DFT results

With PBEsol, we obtain for YRuIrGa2 (I-4m2) a theoretical bandgap of 0.00 eV.

Calculations on hcp Fe (+1.5% [0001]/[1-100] shear strain) with MEAM (force field) yield a total energy per atom referenced to zero strain of 0.366 meV atom⁻¹ and a shear stress of 0.663 GPa.

Calculations on wurtzite ZnSe (P63mc) (at 3 GPa) with PBEsol yield a single-crystal elastic constant C33 of 140.2 GPa, a single-crystal elastic constant C44 of 22.64 GPa, a ν (Hill average) of 0.343, a polycrystalline P-wave velocity of 4.536 km s⁻¹, a v_t (polycrystal) of 2.218 km s⁻¹ and a Debye temperature Θ_D from the average sound velocity of 266.7 K. In the lab, ZnSe (F-43m) at ambient pressure shows a Poisson's ratio of 0.29, a longitudinal speed of sound of 4.27 km/s (298 K), a transverse speed of sound of 2.46 km/s and a Debye temperature of 278.5 K (from elastic constants, ultrasonic elastic constants at low temperature).

With SCAN+rVV10, we obtain for monoclinic BiAgBaSe3 (P21/m) a directionally averaged hole effective mass (harmonic mean) of 1.314 mₑ.